Calculated properties

formula & space group & system & method & average volume per atom [Å^3/atom] & experiment \\
\hline
BeW₂CN₂ & #160 & - & r2SCAN & 9.4 & - \\
Ca₂LuY₂Co₅C₅ & #47 & - & r2SCAN & 15.4 & - \\
scandium(III) telluride & #71 & - & r2SCAN+rVV10 & 30.0 & Sc2Te3 (Fddd): volume = 29.41 Å³/atom (298 K, diffraction) \\
Ti3C & C2/m & - & r2SCAN & 14.5 & - \\
LaSc₂N₃ & #44 & - & r2SCAN & 14.2 & - \\
FeSi₃ & #129 & - & r2SCAN & 13.7 & - \\
Mn₂MoO₆ & #8 & - & r2SCAN+U & 13.5 & - \\
CaLaN & #129 & - & r2SCAN+rVV10 & 24.8 & - \\
palladium(II) disulfate & #87 & - & vdW-DF-cx & 16.4 & - \\
Mn₂Sc₂S₅ & #10 & - & r2SCAN & 20.2 & - \\
In₄As₂S₃ & #194 & - & r2SCAN+rVV10 & 25.7 & - \\
Pt4CuSb3 & Ibam & - & r2SCAN+rVV10 & 18.5 & - \\
LaCr3As3 & Pnma & - & r2SCAN+rVV10 & 20.8 & - \\
Sc₂MoN & #129 & - & r2SCAN & 15.2 & - \\
AgGaSn7 & P-43m & - & r2SCAN+rVV10 & 30.5 & - \\
ZrTcO₄ & #109 & - & r2SCAN & 12.0 & - \\
VPt₂Al₃ & #164 & - & r2SCAN & 15.3 & - \\
ZnNbF₆ & #4 & - & r2SCAN & 12.8 & - \\
NaSr₂TcO₆ & #14 & - & r2SCAN & 13.4 & - \\
RbBeSb & #194 & - & r2SCAN+rVV10 & 29.3 & - \\
PrCoO3 & Pnma & - & r2SCAN+U & 11.4 & volume = 10.89 Å³/atom (diffraction) \\
La₃TiO₆ & #2 & - & r2SCAN+U & 16.2 & - \\
BiSbSe₃ & #11 & - & r2SCAN+rVV10 & 29.4 & - \\
LaMnAlO₄ & #143 & - & r2SCAN+U & 11.0 & - \\
MgInZrN₃ & #11 & - & r2SCAN & 11.9 & - \\
chalcopyrite BeSnP₂ & - & - & r2SCAN & 19.9 & - \\
YNiO(BO₃) & #62 & - & r2SCAN+U & 11.3 & - \\
InNbRuS₅ & #6 & - & r2SCAN+rVV10 & 19.9 & - \\
C49 hafnium disilicide & - & spin-unpolarized & r2SCAN & 16.2 & HfSi2 (Cmcm): volume = 16.23 Å³/atom (diffraction) \\
columbite-type NiV2O6 & Pbcn & - & r2SCAN+U & 9.8 & NiV2O6 (P-1): volume = 10.88 Å³/atom (diffraction) \\
Sc₂InN₂ & #59 & - & r2SCAN & 14.6 & - \\
Co₂Ni₃In & #164 & - & r2SCAN & 12.7 & - \\